Simulation summary

titanium dioxide-II (space group Pbcn, orthorhombic) by PET-MAD-S 1.6 (machine-learned potential) → volume per atom 10.2 Å³ per atom; vs experiment: TiO2 (P42/mnm): volume 10.38 Å³/atom (diffraction)
CdZnO2 (space group R3m, rhombohedral), (11-20)-plane biaxial strain: -0.5% by SevenNet-l3i5+D3(BJ) (machine-learned potential) → volume per atom 14.3 Å³ per atom
ScGaGeSiO7 (space group P1, triclinic), (001)-plane biaxial strain: -3% by DFT-PBEsol → volume per atom 10.9 Å³ per atom
Cd2SeS (space group P-4m2, tetragonal), (001)-plane biaxial strain: +1.5% by SevenNet-0 (machine-learned potential) → volume per atom 28.3 Å³ per atom
AlB5N6 (space group Amm2, orthorhombic) by rev-vdW-DF2 → volume per atom 9.8 Å³ per atom
AgCuCoSn (space group Pmm2, orthorhombic) by DFT-PBE → volume per atom 15.7 Å³ per atom
SnSi3O8 (space group C2) by rigid-ion Morse (force field) → volume per atom 14.8 Å³ per atom
bcc lead by rVV10 → volume per atom 32.3 Å³ per atom; vs experiment: Pb (Fm-3m): volume 30.33 Å³/atom (diffraction)